HSE06 gives ZrI3 (space group C2/c) a computed band gap Eg of 1.17 eV.
PBE gives MgHf2O5 (space group Cmcm) a computed band gap Eg of 4.81 eV.
PBE0 predicts that NaMgF3 (space group R3c) has a computed band gap Eg of 9.82 eV.
HSE06 gives Cu3AlS4 (space group Pmn2_1) a computed band gap Eg of 0.00 eV.
HSE06 gives K2NaTlP2 (space group Ibam) a computed band gap Eg of 1.37 eV.
HSE06 predicts that beta-As2Te3 (space group R-3m) has a computed band gap Eg of 0.55 eV. Experimentally, As2Te3 (alpha, monoclinic, C2/m) has a band gap of 0.46 eV.
r2SCAN0 predicts that LiBeCl3 (space group C222) has a computed band gap Eg of 8.40 eV.
r2SCAN gives PrNi4Cd (space group F-43m) (remark: 4f levels left out) a computed band gap Eg of 0.00 eV.
r2SCAN+rVV10 predicts that GeAs2Te4 (space group R3m) has a computed band gap Eg of 0.00 eV.
r2SCAN+rVV10 gives NiFeO2(OH)2 (space group P1) a computed band gap Eg of 0.80 eV.
r2SCANh gives chalcostibite CuSbS2 (space group Pnma) a computed band gap Eg of 1.55 eV. In the lab, it shows a band gap of 1.5 eV (approximate).
PBE0 predicts that SrMgHf2O6 (space group R3) has a computed band gap Eg of 6.91 eV.